First-principles data

Formula, Symmetry, Case, experiment, Theory, Remark, Result
AlPtTa, F-43m, "neutral Al vacancy defect, periodic cell with 24 atoms", -, LDA, doubtful, total magnetization of the cell 0.043 μ_B; highest spin moment of any atom 0.007 μ_B
InBaAs, Pnma, "P incorporated on the As sublattice, dopant: P, 12.5%", -, r²SCAN, -, unit-cell edge length a 7.905 Å; lattice parameter b 5.069 Å; lattice parameter c 9.586 Å; mean dopant–neighbour distance over the 2 closest atoms 2.688 Å; change in average atomic volume -0.785 %
Ge3N4 (trigermanium tetranitride), P31c, "Be incorporated on the Ge sublattice (site 2 of 2), 1 of 12 replaced", -, r2SCAN+D3(BJ)-ATM, -, total magnetization of the cell 2 μ_B; highest spin moment of any atom 0.544 μ_B
h-Al2Ti, -, "Pb incorporated on the Al sublattice (site 3 of 3), 1 of 24 replaced", -, v2-sregTM, -, density of states N(E) averaged over approximately EF ± 0.4 eV 0.468 states/eV per atom
Ag2Pd5Te, I4mm, "Se incorporated on the Te sublattice, 1 of 4 replaced", -, GGA-PBEsol, -, density of states N(E) averaged over approximately EF ± 0.4 eV 0.487 states/eV per atom
ScPd9Ag2, P4/mmm, -, -, r²SCAN, -, density of states N(E) averaged over approximately EF ± 0.4 eV 0.778 states/eV per atom
LaFI2, -, "Bi incorporated on the La sublattice in a sheet, 1 of 9 replaced", -, r2SCAN+rVV10, -, ionization energy 6.79 eV
RhNb14Ta, P4/mmm, "neutral Nb vacancy defect (site 3 of 5), supercell size: 32 atoms, reference: pure elements", -, HSE, doubtful: it includes the strain energy of another functional's geometry, formation energy 3.28 eV
ZrAuIn, F-43m, "Tl substituting for In, 1 in 8", -, RS-DDH, -, calculated width of the largest electronic gap close to EF 0.574 eV; calculated energy separation between the highest filled and lowest empty states 0.574 eV
Rh3Mg3Ge, R-3m, "Zn incorporated on the Mg sublattice, 1 of 12 replaced", -, GGA-PBEsol, -, energy of substitution 0.11 eV
Si7Ge, Cm, -, -, PET-OMat-S (machine-learned potential), -, average volume per atom 20.8 Å³ per atom
Ni2Pt2WMoMn2, Fmmm, -, -, GGA-PBEsol, doubtful, average distance from W to its 12 nearest neighbors 2.635 Å
Zn5CdS2Se4, P3m1, "P incorporated on the Se sublattice (site 1 of 4), 1 of 12 replaced", -, WC, doubtful: it includes the strain energy of another functional's geometry, energy of substitution 1.92 eV
orthorhombic perovskite scandium orthoaluminate, -, "(100) facet, 10.4 Å thick film", -, WC, -, E_vac − E_CBM 3.09 eV
AuMnO3, P21/m, "(100) facet, 4.4 Å thick film", -, HSE, not the ground state, ionization energy 7.82 eV
NaNiO2 (sodium nickel dioxide), P21/c, -, "NaNiO2 (monoclinic Jahn-Teller distorted layered structure, C2/m): ordered moment 1 μB (powder, for Ni, neutron diffraction)", LDA, -, density of states N(E) averaged over approximately EF ± 0.2 eV 0.237 states/eV per atom; spin polarization near the Fermi level 92.86 %; highest spin moment of any atom 0.690 μ_B
NaK3H4, Pm-3m, -, -, GGA-PBEsol, -, ρ 1.501 g/cc; mean distance to the closest neighbouring atom 2.713 Å; unit-cell edge length a 5.425 Å; average distance from K to its 6 nearest neighbors 2.713 Å; average distance from Na to its 6 nearest neighbors 2.713 Å
AlAg2, P4/nmm, "Pt incorporated on the Ag sublattice (next to 12 Ag), 1 of 16 replaced", -, r2SCAN+SOC, doubtful: it includes the strain energy of another functional's geometry, energy of substitution -0.12 eV
Al2Pd5Y, I4/mmm, "(100) facet, 4.1 Å thick film", -, r²SCAN, doubtful, density of states N(E) averaged over approximately EF ± 0.2 eV 0.555 states/eV per atom
Al2Sc6O, Fm-3m, -, -, r²SCAN, -, formation energy -0.98 eV atom⁻¹
Na2SO3 (disodium sulfite), P-3, "neutral S vacancy defect, supercell size: 36 atoms, reference: pure elements", -, HSE, doubtful: it includes the strain energy of another functional's geometry, formation energy 10.75 eV
Bi3S4, C2/m, -, -, rev-vdW-DF2, -, average volume per atom 26.2 Å³ per atom
RhTlAgF6, P312, -, -, r²SCAN, -, unit-cell edge length a 5.901 Å; lattice parameter c 5.329 Å
Zn3Cd2S2Se3, Imm2, "neutral S antisite on the Se site (next to 4 Zn), supercell size: 30 atoms, reference: pure elements", -, LDA, doubtful: it includes the strain energy of another functional's geometry, formation energy -0.32 eV